DFT results

When Bi3 La4 (space group I-43d, no. 220) is calculated with vdW-DF-cx (remark: doubtful: it includes the strain energy of another functional's geometry), the ΔEf is -0.93 eV atom⁻¹.
We ran r2SCAN+rVV10 on L12 YPd3 (space group Pm-3m) and found that its D(E) averaged from about 0.2 eV below to about 0.2 eV above EF is 0.469 states/eV per atom and its average Fermi velocity is 4.695 10⁵ m/s.
We ran LDA on Cu1 Ge2 O5 Sn1 (space group P3m1, no. 156) (+0.5% biaxial strain in the (0001) plane) and found that its magnetic moment is 0.03 Bohr magnetons per atom.
When ZrGe2SiO8 (space group C2) (-1.5% biaxial strain in the (001) plane) is calculated with SevenNet-l3i5 (machine-learned potential), the strain energy is 0.711 meV per atom and the direction-averaged in-plane stress σip (positive for tension) is -0.409 GPa.
When MgZnAsI (space group P3m1) is calculated with PBEsol, the lattice parameter a is 4.392 Å, the unit-cell parameter c is 7.033 Å, the density ρ is 4.120 g/cm^3 and the nearest-neighbor distance averaged over all atoms is 2.515 Å.
We ran PBEsol on Cu2 Hf1 Se4 Zn1 (space group I-4, no. 82) (-2% uniaxial strain along [001]) (remark: doubtful) and found that its hole effective mass (harmonic mean over directions) is 0.634 m_e.
We ran BLYP on Hf1 Ru4 Si4 Zr1 (space group P4/mmm, no. 123) and found that its volume is 16.4 Å3/atom.
We ran PET-OMat-S (machine-learned potential) on SiGe (space group Imm2) (-1% biaxial strain in the (001) plane) and found that its strain energy is 1.981 meV per atom and its direction-averaged in-plane stress σip (positive for tension) is -1.367 GPa.
When Cl9 K3 Sb2 (space group P321, no. 150) (-1.5% biaxial strain in the (0001) plane) is calculated with optB88-vdW, the electron band mass is 0.97 m_e.
When ordered Zr0.5Ti0.5O2 (space group I-4m2, no. 119) (+2% biaxial strain in the (001) plane, other dimensions held) is calculated with PBE (remark: without LO-TO splitting), the top zone-centre optical mode is 580 cm-1. Experimentally, unstrained Zr0.5Ti0.5O2 (zirconium titanate, Zr/Ti disordered, Pbcn) has a highest zone-centre phonon of 790 cm⁻¹ (powder, Raman spectroscopy).
We ran rSCAN on Co1 Cu2 Sn1 (space group P-6m2, no. 187) (remark: not the ground state; doubtful: the run may have ended in a false, metastable or unconverged electronic or spin state) and found that its magnetic moment is 0.47 Bohr magnetons per atom.
We ran GFN1-xTB (tight binding) on rock-salt InN (space group Fm-3m) (started as Pmmn) and found that its volume is 14.4 Å3/atom. In experiments on InN (P63mc), the volume is 15.39 Å³/atom (diffraction).